We ran vdW-DF-C09 on TiRuAl2 (space group F-43m) (+2.25% biaxial strain in the (111) plane, other dimensions held) and found that its directionally averaged hole effective mass (harmonic mean) is 0.626 m_e.
We ran MEAM (force field) on CoFe₅ (space group No. 38) and found that its volume per atom is 11.7 Å³ per atom.
When Ru7RhNi2 (space group P3m1) is calculated with PET-OMat-S (machine-learned potential), the Voigt–Reuss–Hill shear modulus is 134.6 GPa, the VRH-averaged elastic modulus E is 345.6 GPa, the elastic stiffness constant C11 is 464.4 GPa, the elastic stiffness constant C12 is 171.1 GPa, the elastic stiffness constant C13 is 157.9 GPa and the elastic stiffness constant C33 is 493.0 GPa.
We ran DFT-HSE06 on RuIn₃ (space group No. 136) (+0.75% biaxial strain in the (110) plane) and found that its theoretical lowest direct bandgap is 1.056 eV, its strain energy Es is 1.100 meV per atom and its mean biaxial stress (tension positive) is 1.355 GPa.
We ran MACE-MPA-0 (machine-learned potential) on YbRuIn₂ (space group No. 63) and found that its Voigt–Reuss–Hill shear modulus is 23.36 GPa, its VRH-averaged elastic modulus E is 61.14 GPa, its Poisson's ratio (Voigt–Reuss–Hill average) is 0.309, its polycrystalline longitudinal sound velocity is 2.999 km/s, its isotropic aggregate VS is 1.578 km/s and its Debye temperature from elastic constants is 186.7 K.
When ZrTaSnTe₆ (space group No. 8) is calculated with r2SCAN+rVV10, the formation energy is -0.53 eV per atom.
We ran DFT-r2SCAN on Hg2Cd4S3Se3 (space group P3m1) (+1.6% biaxial strain in the (0001) plane) and found that its volume per atom is 27.9 Å³ per atom.
We ran vdW-DF-cx on C6H12O6Re2S2 (space group P-1) (at 4 GPa) and found that its volume per atom is 9.4 Å³ per atom. Experimentally, C6H12O6Re2S2 (P-1) at ambient pressure has a volume of 11.32 Å³/atom (173 K, diffraction).